Calculated properties

ordered Si0.5Ge0.5 [No. 194] was studied in PET-OMat-S (machine-learned potential) (remark: doubtful: it relaxed to a cell whose proportions differ from the given one's by over 8%), where its Voigt–Reuss–Hill shear modulus equals 14.36 GPa, its Young's modulus (Voigt–Reuss–Hill average) equals 39.84 GPa and its relative total energy (Cm phase taken as zero) equals 372.0 meV atom⁻¹.
ordered Ge1.5Sn1.5N4 [No. 166] was studied in SevenNet-l3i5 (machine-learned potential), where its Voigt–Reuss–Hill shear modulus equals 102.8 GPa, its Young's modulus (Voigt–Reuss–Hill average) equals 259.1 GPa, its C11 equals 317.4 GPa, its C12 equals 107.9 GPa, its C13 equals 104.9 GPa and its C33 equals 356.1 GPa.
ordered BaHf0.5Zr0.5O3 [No. 123] was studied in SevenNet-0 (machine-learned potential), where its Voigt–Reuss–Hill shear modulus equals 92.58 GPa, its Young's modulus (Voigt–Reuss–Hill average) equals 232.2 GPa, its C11 equals 296.1 GPa, its C12 equals 88.09 GPa, its C13 equals 87.85 GPa and its C33 equals 295.1 GPa.
Within PET-MAD-S 1.6 (machine-learned potential), AuGaSeTe [No. 156] is found to have a Voigt–Reuss–Hill shear modulus of 7.42 GPa, a Young's modulus (Voigt–Reuss–Hill average) of 21.23 GPa, a C11 of 77.45 GPa, a C12 of 51.78 GPa, a C13 of 25.59 GPa and a C33 of 91.06 GPa.
Within DFT-LDA, rock-salt LaP [Fm-3m] is found to have a Voigt–Reuss–Hill shear modulus of 49.42 GPa, a Young's modulus (Voigt–Reuss–Hill average) of 123.8 GPa, a C11 of 193.8 GPa, a C12 of 27.83 GPa and a C44 of 34.45 GPa.
Within r2SCAN+SOC, cesium hexabromostannate [No. 225] (on the lattice of Cs2SnI6) is found to have a Voigt–Reuss–Hill shear modulus of 1.05 GPa, a Young's modulus (Voigt–Reuss–Hill average) of 2.45 GPa, a C11 of 4.29 GPa, a C12 of -0.29 GPa and a C44 of 0.58 GPa.
Within PET-OMAD-S (machine-learned potential), ordered Cd0.5Zn0.5S [No. 156] (on the lattice of CdZnSe2) is found to have a Voigt–Reuss–Hill shear modulus of 23.08 GPa, a Young's modulus (Voigt–Reuss–Hill average) of 56.60 GPa, a C11 of 64.50 GPa, a C12 of 20.73 GPa, a C13 of 15.48 GPa and a C33 of 78.03 GPa.
Within SevenNet-l3i5 (machine-learned potential), Ba2SrHf3O9 [No. 123] is found to have a Voigt–Reuss–Hill shear modulus of 96.99 GPa, a Young's modulus (Voigt–Reuss–Hill average) of 242.0 GPa, a C11 of 317.1 GPa, a C12 of 81.96 GPa, a C13 of 80.59 GPa and a C33 of 316.7 GPa.
In3AlBi4 [P3m1] was studied in RPBE (remark: doubtful), where its Voigt–Reuss–Hill shear modulus equals 14.53 GPa, its Young's modulus (Voigt–Reuss–Hill average) equals 37.42 GPa, its C11 equals 50.38 GPa, its C12 equals 21.86 GPa, its C13 equals 15.36 GPa and its C33 equals 57.87 GPa.
ordered In0.5GaAl0.5O3 [No. 146] was studied in MACE-MPA-0 (machine-learned potential), where its Voigt–Reuss–Hill shear modulus equals 83.64 GPa, its Young's modulus (Voigt–Reuss–Hill average) equals 217.8 GPa, its C11 equals 335.5 GPa, its C12 equals 155.0 GPa, its C13 equals 103.8 GPa and its C33 equals 275.9 GPa.
CdMnSe2 [No. 122] was studied in SevenNet-0 (machine-learned potential), where its Voigt–Reuss–Hill shear modulus equals 13.99 GPa, its Young's modulus (Voigt–Reuss–Hill average) equals 38.55 GPa, its Poisson's ratio ν_H in the Hill approximation equals 0.378, its aggregate compressional wave velocity V_P equals 3.833 km/s, its polycrystalline transverse sound velocity equals 1.698 km/s and its θ_D^el equals 188.2 K.
ReO3-type tungsten trioxide was studied in PET-OMAD-S (machine-learned potential), where its Voigt–Reuss–Hill shear modulus equals 125.0 GPa, its Young's modulus (Voigt–Reuss–Hill average) equals 318.3 GPa and its relative total energy (P4/nmm phase taken as zero) equals 16.83 meV atom⁻¹.
NaYNi4Si2 [No. 187] was studied in PET-OMat-S (machine-learned potential), where its Voigt–Reuss–Hill shear modulus equals 35.01 GPa, its Young's modulus (Voigt–Reuss–Hill average) equals 88.37 GPa, its C11 equals 184.2 GPa, its C12 equals 67.18 GPa, its C13 equals 16.86 GPa and its C33 equals 70.07 GPa.
Within MACE-MPA-0 (machine-learned potential), magnesium tin nitride [No. 160] is found to have a Voigt–Reuss–Hill shear modulus of 56.63 GPa, a Young's modulus (Voigt–Reuss–Hill average) of 148.2 GPa, a C11 of 219.8 GPa, a C12 of 91.66 GPa, a C13 of 70.18 GPa and a C33 of 258.3 GPa.
Within PET-OMat-S+D3(BJ) (machine-learned potential), ordered AlP0.5As0.5 [No. 156] is found to have a Voigt–Reuss–Hill shear modulus of 42.14 GPa, a Young's modulus (Voigt–Reuss–Hill average) of 107.6 GPa, a C11 of 141.8 GPa, a C12 of 58.39 GPa, a C13 of 39.14 GPa and a C33 of 164.3 GPa.
Within DFT (PBE), ordered Sc0.5In0.5N [No. 115] is found to have a Voigt–Reuss–Hill shear modulus of 44.88 GPa, a Young's modulus (Voigt–Reuss–Hill average) of 120.8 GPa, a C11 of 219.6 GPa, a C12 of 65.94 GPa and a C13 of 111.2 GPa.
Within DFT (PBE), In2NP [No. 115] is found to have a Voigt–Reuss–Hill shear modulus of 35.57 GPa, a Young's modulus (Voigt–Reuss–Hill average) of 93.16 GPa, a C11 of 141.5 GPa, a C12 of 39.92 GPa, a C13 of 65.45 GPa and a C33 of 109.4 GPa.
Within PET-OMat-S (machine-learned potential), CoNiTe2 [R-3m] is found to have a Voigt–Reuss–Hill shear modulus of 18.67 GPa, a Young's modulus (Voigt–Reuss–Hill average) of 52.22 GPa, a C11 of 112.7 GPa, a C12 of 60.48 GPa, a C13 of 83.87 GPa and a C33 of 92.83 GPa.
Within MACE-MPA-0 (machine-learned potential), W [Im-3m] is found to have a Voigt–Reuss–Hill shear modulus of 150.8 GPa, a Young's modulus (Voigt–Reuss–Hill average) of 398.1 GPa, a C11 of 586.7 GPa, a C12 of 258.7 GPa, a C44 of 142.7 GPa and a Poisson's ratio ν_H in the Hill approximation of 0.320. In the lab, it shows a shear modulus of 150 GPa, a Young's modulus of 407 GPa (bcc, 298 K), a C11 of 533 GPa (bcc), a C12 of 200 GPa (single crystal, 298 K), a C44 of 160.7 GPa (single crystal, 298 K) and a Poisson's ratio of 0.28 (bulk).
zincblende mercury selenide [No. 216] was studied in AM05, where its Voigt–Reuss–Hill shear modulus equals 15.15 GPa, its Young's modulus (Voigt–Reuss–Hill average) equals 41.13 GPa, its C11 equals 58.77 GPa, its C12 equals 42.85 GPa, its C44 equals 23.27 GPa and its Poisson's ratio ν_H in the Hill approximation equals 0.358. Experiment gives it a shear modulus of 14.8 GPa (isotropic average of measured elastic constants), a C11 of 62.2 GPa (zinc blende, 292 K, ultrasound), a C12 of 51.05 GPa (0 K, 10 MHz ultrasonic pulse-echo), a C44 of 22.01 GPa (300 K, 10 MHz ultrasonic pulse-echo) and a Poisson's ratio of 0.361 (isotropic average of measured elastic constants).
Within PET-OMat-S (machine-learned potential), VOTe [No. 65] is found to have a Voigt–Reuss–Hill shear modulus of 40.86 GPa and a Young's modulus (Voigt–Reuss–Hill average) of 106.6 GPa.
InGa2Sb3 [No. 156] was studied in DFT (PBE) (remark: doubtful), where its Voigt–Reuss–Hill shear modulus equals 22.04 GPa, its Young's modulus (Voigt–Reuss–Hill average) equals 56.12 GPa, its C11 equals 70.86 GPa, its C12 equals 29.18 GPa, its C13 equals 21.80 GPa and its C33 equals 83.94 GPa.
Zr [Fm-3m] was studied in MACE-MPA-0 (machine-learned potential), where its Voigt–Reuss–Hill shear modulus equals 19.95 GPa, its Young's modulus (Voigt–Reuss–Hill average) equals 55.41 GPa, its C11 equals 91.10 GPa, its C12 equals 78.93 GPa, its C44 equals 41.64 GPa and its Poisson's ratio ν_H in the Hill approximation equals 0.389. Measurements on Zr (P63/mmc) find a Young's modulus of 94.5 GPa. Measurements on Zr (hexagonal, P63/mmc) find a shear modulus of 33 GPa. Measurements on Zr (α, hcp, P63/mmc) find a Poisson's ratio of 0.33 (polycrystal).
Pd [Fm-3m] was studied in EAM (force field), where its Voigt–Reuss–Hill shear modulus equals 49.39 GPa, its Young's modulus (Voigt–Reuss–Hill average) equals 136.6 GPa, its C11 equals 232.8 GPa, its C12 equals 175.7 GPa, its C44 equals 71.30 GPa and its Poisson's ratio ν_H in the Hill approximation equals 0.383. Experiment gives it a shear modulus of 46 GPa, a Young's modulus of 112 GPa (in tension), a C11 of 227 GPa (single crystal), a C12 of 176 GPa (fcc, 298 K), a C44 of 71.7 GPa (at room temperature, on a single crystal) and a Poisson's ratio of 0.393 (polycrystal, static optical interferometry).